Calculations on tetragonal Mn2Ba5SbO10 in #139 with PBE+U yield a lattice constant a of 5.556 Å and a lattice constant c of 19.29 Å.
With DFT (PBE), we obtain for orthorhombic ZrHfSr2O6 in #53 a lattice constant a of 5.844 Å, a lattice constant b of 8.206 Å, a lattice constant c of 5.850 Å, a density of 6.404 g/cm³ and a mean distance to the nearest neighbour of 2.180 Å.
Calculations on cubic Fe2Th in #227 (P = 6 GPa) with r2SCAN meta-GGA yield a lattice constant a of 7.339 Å, a density of 11.55 g/cm³, a mean distance to the nearest neighbour of 2.744 Å, a shortest distance from Fe to its first shell of neighbours of 2.595 Å, a longest distance from Fe to its first shell of neighbours of 2.595 Å and a change in volume of -5.508 %.
With r2SCAN meta-GGA, we obtain for monoclinic Nb3TaC4 in #12 (P = 1.5 GPa) a lattice constant a of 10.48 Å, a lattice constant b of 3.161 Å, a lattice constant c of 5.477 Å, a density of 9.434 g/cm³, a mean distance to the nearest neighbour of 2.228 Å and a shortest distance from Ta to its first shell of neighbours of 2.222 Å.
Calculations on orthorhombic TaSiCSn in #25 (under biaxial strain of -0.8% in the (001) plane) with DFT (PBEsol) yield a lattice constant a of 2.944 Å, a lattice constant b of 3.022 Å, a lattice constant c of 7.340 Å, a density of 8.640 g/cm³, a mean distance to the nearest neighbour of 2.129 Å and a shortest distance from Sn to its first shell of neighbours of 2.162 Å.
Measurements on unstrained AlScO3 (perovskite, Pnma) find a density of 4.28 g/cm³. With DFT (PBEsol), we obtain for rhombohedral AlScO3 in #155 (+1% strain applied along the [0001] axis) a lattice constant a of 5.052 Å, a lattice constant c of 13.70 Å, a density of 3.946 g/cm³, a mean distance to the nearest neighbour of 1.959 Å, a shortest distance from Sc to its first shell of neighbours of 2.011 Å and a longest distance from Sc to its first shell of neighbours of 2.196 Å.
Experiment gives ZrTe2 (P-3m1) a = 3.946, c = 6.624 Å (single crystal, single-crystal X-ray diffraction) and a density of 6.38 g/cm³. With PBE+D3(BJ), we obtain for ZrTe2 in P-3m1 a lattice constant a of 3.864 Å, a lattice constant c of 6.512 Å, a density of 6.832 g/cm³, a mean distance to the nearest neighbour of 2.881 Å, a shortest distance from Te to its first shell of neighbours of 2.881 Å and a longest distance from Te to its first shell of neighbours of 2.881 Å.
Experimentally, TiO2 (C2/m) has a = 12.179, b = 3.741, c = 6.525 Å (powder, diffraction, on the paper's own axes) and a density of 3.73 g/cm³ (TiO2(B), monoclinic). With DFT-LDA, we obtain for bronze-phase TiO2 a lattice constant a of 12.06 Å, a lattice constant b of 3.698 Å, a lattice constant c of 6.472 Å, a density of 3.842 g/cm³, a mean distance to the nearest neighbour of 1.836 Å and a β of the conventional cell of 107.0 °.
With DFT (PBEsol), we obtain for orthorhombic AsTaO4 in #65 a lattice constant a of 6.738 Å, a lattice constant b of 6.906 Å, a lattice constant c of 3.107 Å, a density of 7.347 g/cm³ and a mean distance to the nearest neighbour of 2.003 Å.
Calculations on rhombohedral CdHgSTe in #160 (P = 2 GPa) with r2SCAN meta-GGA yield a lattice constant a of 4.361 Å, a lattice constant c of 21.38 Å, a density of 6.685 g/cm³, a mean distance to the nearest neighbour of 2.595 Å and a mean distance from the Cd site to its first shell of neighbours of 2.504 Å.
In the lab, TiSrO3 (Pm-3m) shows a = 3.9 Å (cubic perovskite, ceramic, 298 K, powder XRD) and a density of 5.12 g/cm³ (tausonite, cubic perovskite). Calculations on cubic perovskite TiSrO3 with DFT (PBEsol) yield a lattice constant a of 3.896 Å, a density of 5.153 g/cm³, a mean distance to the nearest neighbour of 2.109 Å, a shortest distance from O to its first shell of neighbours of 1.948 Å and a longest distance from O to its first shell of neighbours of 1.948 Å.
Calculations on PtNiSi2 in Pmc21 (-1.5% biaxial strain in the (100) plane) with DFT (PBE) yield a lattice constant a of 3.532 Å, a lattice constant b of 5.774 Å, a lattice constant c of 5.328 Å, a density of 9.473 g/cm³, a mean distance to the nearest neighbour of 2.328 Å and a shortest distance from Si to its first shell of neighbours of 2.305 Å.
With DFT (PBEsol), we obtain for RuNi3Ge2Si2 in Pm (-1% biaxial strain in the (001) plane) a lattice constant a of 5.431 Å, a lattice constant b of 3.072 Å, a lattice constant c of 6.099 Å, a density of 7.809 g/cm³, a mean distance to the nearest neighbour of 2.325 Å and a shortest distance from Ge to its first shell of neighbours of 2.337 Å.
Calculations on orthorhombic Sn2Au2CuAg in #63 (under biaxial strain of -1.2% in the (001) plane) with DFT (PBE) yield a lattice constant a of 13.38 Å, a lattice constant b of 5.865 Å, a lattice constant c of 6.023 Å, a density of 11.28 g/cm³, a mean distance to the nearest neighbour of 2.745 Å and a shortest distance from Sn to its first shell of neighbours of 2.752 Å.
Calculations on hexagonal Al3Co2Sm in #191 (under biaxial strain of +1.5% in the (0001) plane) with DFT (PBEsol) yield a lattice constant a of 5.463 Å, a lattice constant c of 3.721 Å, a density of 6.028 g/cm³, a mean distance to the nearest neighbour of 2.558 Å, a shortest distance from Co to its first shell of neighbours of 2.439 Å and a longest distance from Co to its first shell of neighbours of 2.439 Å.
Experimentally, MoCaBa2O6 (Fm-3m) has a = 8.38 Å. With DFT (PBEsol), we obtain for double perovskite MoCaBa2O6 a lattice constant a of 8.364 Å, a density of 5.751 g/cm³ and a mean distance to the nearest neighbour of 2.162 Å.
Calculations on orthorhombic Al4Co4Pr3 in #63 with DFT (PBE) yield a lattice constant a of 10.71 Å, a lattice constant b of 7.480 Å and a lattice constant c of 10.42 Å.
Calculations on tetragonal Co5Ta3Si2 in #127 with DFT (PBE) yield a lattice constant a of 8.684 Å and a lattice constant c of 3.445 Å.
Calculations on trigonal GaInSb2 in #156 (under biaxial strain of -2% in the (0001) plane) with DFT (PBEsol) yield a lattice constant a of 4.355 Å, a lattice constant c of 7.411 Å, a density of 5.840 g/cm³, a mean distance to the nearest neighbour of 2.673 Å, a shortest distance from In to its first shell of neighbours of 2.743 Å and a longest distance from In to its first shell of neighbours of 2.804 Å.
Calculations on orthorhombic Sn4SiGe5 in #44 (+1.5% strain applied along the [010] axis) with r2SCAN meta-GGA yield a lattice constant a of 4.239 Å, a lattice constant b of 4.314 Å, a lattice constant c of 30.05 Å, a density of 5.234 g/cm³, a mean distance to the nearest neighbour of 2.575 Å and a shortest distance from Sn to its first shell of neighbours of 2.603 Å.
With r2SCAN meta-GGA, we obtain for orthorhombic WTi2Ge6 in #21 (under biaxial strain of +3% in the (001) plane) a lattice constant a of 5.038 Å, a lattice constant b of 8.733 Å, a lattice constant c of 6.634 Å, a density of 8.141 g/cm³, a mean distance to the nearest neighbour of 2.634 Å and a shortest distance from W to its first shell of neighbours of 2.652 Å.
Calculations on hexagonal MoW3Se8 in #187 (under biaxial strain of +1% in the (0001) plane) with PBE+D3(BJ) yield a lattice constant a of 3.313 Å, a lattice constant c of 25.45 Å, a density of 8.782 g/cm³, a mean distance to the nearest neighbour of 2.540 Å, a shortest distance from Se to its first shell of neighbours of 2.535 Å and a longest distance from Se to its first shell of neighbours of 2.542 Å.
Calculations on tetragonal Nb2CaBaO6 in #123 with DFT (PBEsol) yield a lattice constant a of 4.027 Å, a lattice constant c of 8.044 Å, a density of 5.845 g/cm³, a mean distance to the nearest neighbour of 2.165 Å, a shortest distance from Ca to its first shell of neighbours of 2.789 Å and a longest distance from Ca to its first shell of neighbours of 2.848 Å.
Experiment gives CsO (Immm) a = 4.322 Å (experimental cell quoted beside DFT, on the paper's own axes). Experiment gives unstrained CsO (Immm) a density of 4.74 g/cm³ (powder, X-ray density). Calculations on CsO in Immm (+3% uniaxial strain along [001]) with DFT (PBEsol) yield a lattice constant a of 4.252 Å, a lattice constant b of 6.328 Å, a lattice constant c of 7.671 Å, a density of 4.791 g/cm³, a mean distance to the nearest neighbour of 2.209 Å and a shortest distance from Cs to its first shell of neighbours of 2.922 Å.
With DFT (PBE), we obtain for tetragonal PbMgCa2Ge2 in #115 (under biaxial strain of -2.4% in the (110) plane) a lattice constant a of 5.021 Å, a lattice constant c of 6.652 Å, a density of 4.527 g/cm³, a mean distance to the nearest neighbour of 3.001 Å, a shortest distance from Ca to its first shell of neighbours of 3.045 Å and a longest distance from Ca to its first shell of neighbours of 3.617 Å.
Calculations on monoclinic In3Ag2 in #12 (P = 0.5 GPa) with DFT (PBEsol) yield a lattice constant a of 5.699 Å, a lattice constant b of 3.225 Å, a lattice constant c of 11.54 Å, a density of 8.898 g/cm³ and a mean distance to the nearest neighbour of 2.892 Å.
With DFT (PBE), we obtain for trigonal Ga3PAs2 in #156 (under biaxial strain of +1.5% in the (0001) plane) a lattice constant a of 4.065 Å, a lattice constant c of 9.751 Å, a density of 4.640 g/cm³, a mean distance to the nearest neighbour of 2.449 Å, a shortest distance from P to its first shell of neighbours of 2.390 Å and a longest distance from P to its first shell of neighbours of 2.459 Å.
When CdTe (F-43m) is measured, a = 6.477 Å and the density is 5.86 g/cm³ (300 K). Calculations on CdTe with DFT (PBEsol) yield a lattice constant a of 6.493 Å, a density of 5.823 g/cm³, a mean distance to the nearest neighbour of 2.812 Å, a shortest distance from Cd to its first shell of neighbours of 2.812 Å and a longest distance from Cd to its first shell of neighbours of 2.812 Å.
With DFT (PBE), we obtain for trigonal Ga8P2As3Sb3 in #156 a lattice constant a of 4.137 Å, a lattice constant c of 27.30 Å, a density of 4.966 g/cm³ and a mean distance to the nearest neighbour of 2.502 Å.
Calculations on PtNi3Ge2Si2 in Pm (-1.5% biaxial strain in the (001) plane) with DFT (PBE) yield a lattice constant a of 5.310 Å, a lattice constant b of 3.441 Å, a lattice constant c of 5.971 Å, a density of 8.715 g/cm³, a mean distance to the nearest neighbour of 2.347 Å and a shortest distance from Si to its first shell of neighbours of 2.255 Å.
Measurements on PbCsBr3 (Pm-3m) find a = 5.874 Å (cubic perovskite). Measurements on PbCsBr3 (orthorhombic, Pnma) find a density of 4.87 g/cm³ (300 K). Calculations on cubic perovskite PbCsBr3 with DFT (PBE) yield a lattice constant a of 6.006 Å, a density of 4.445 g/cm³, a mean distance to the nearest neighbour of 3.252 Å, a shortest distance from Pb to its first shell of neighbours of 3.003 Å and a longest distance from Pb to its first shell of neighbours of 3.003 Å.
Calculations on orthorhombic Co6Fe2ErAs5 in #59 with DFT (PBE) yield a lattice constant a of 3.677 Å, a lattice constant b of 10.99 Å and a lattice constant c of 9.558 Å.